DFT results

r²SCAN gives In-site Hg in orthorhombic Au4InSn2 (Pbam, No. 55) (1 in 4) a unit-cell parameter a of 7.600 Å, a unit-cell parameter b of 10.34 Å, a cell parameter along the c axis of 4.051 Å, an avg. dopant–NN distance (6 neighbors) of 2.872 Å and a relative variation of the volume per atom of -0.246 %.

r²SCAN gives Ge-site Ga in kesterite copper zinc germanium sulfide (I-4, No. 82) (1 in 4) a unit-cell parameter a of 5.295 Å, a cell parameter along the c axis of 10.57 Å, an avg. dopant–NN distance (4 neighbors) of 2.283 Å and a relative variation of the volume per atom of 0.003 %.

PBEsol predicts that Cd-site Al (site 3 of 3) in triclinic PbCdS2 (P1, No. 1) (1 in 6) has a unit-cell parameter a of 3.928 Å, a unit-cell parameter b of 6.894 Å, a cell parameter along the c axis of 10.63 Å, an avg. dopant–NN distance (6 neighbors) of 2.492 Å and a relative variation of the volume per atom of -1.407 %.

r²SCAN gives In-site Hg in rhombohedral Ag5In (R3m, No. 160) (1 in 4) a unit-cell parameter a of 2.987 Å, a cell parameter along the c axis of 42.53 Å, an avg. dopant–NN distance (12 neighbors) of 3.003 Å and a relative variation of the volume per atom of -0.376 %.

PBEsol predicts that monoclinic CsAgTeS3 (P2_1/c, No. 14) has a unit-cell parameter a of 7.789 Å, a unit-cell parameter b of 10.70 Å, a cell parameter along the c axis of 8.470 Å, a calculated density of 4.540 g/cm3, a mean nearest-neighbor separation of 2.594 Å and a β (conventional cell) of 105.7 deg. In the lab, it shows a = 7.832, b = 10.803, c = 8.668 Å (on the paper's own axes).

r²SCAN gives Ta-site vanadium in hexagonal TaNb2AlB8 (P6/mmm, No. 191) (1 in 4) a unit-cell parameter a of 3.044 Å, a cell parameter along the c axis of 13.44 Å, an avg. dopant–NN distance (12 neighbors) of 2.387 Å and a relative variation of the volume per atom of -0.855 %.

r²SCAN predicts that Zn-site Co in kesterite-type Cu2ZnGeTe4 (1 in 4) has a unit-cell parameter a of 6.017 Å, a cell parameter along the c axis of 11.94 Å, an avg. dopant–NN distance (4 neighbors) of 2.563 Å and a relative variation of the volume per atom of -0.693 %.

r²SCAN predicts that Al-site Si in hexagonal SrPt3Al2 (P6/mmm, No. 191) (25% Si) has a unit-cell parameter a of 5.681 Å, a cell parameter along the c axis of 3.868 Å, an avg. dopant–NN distance (6 neighbors) of 2.500 Å and a relative variation of the volume per atom of -1.192 %.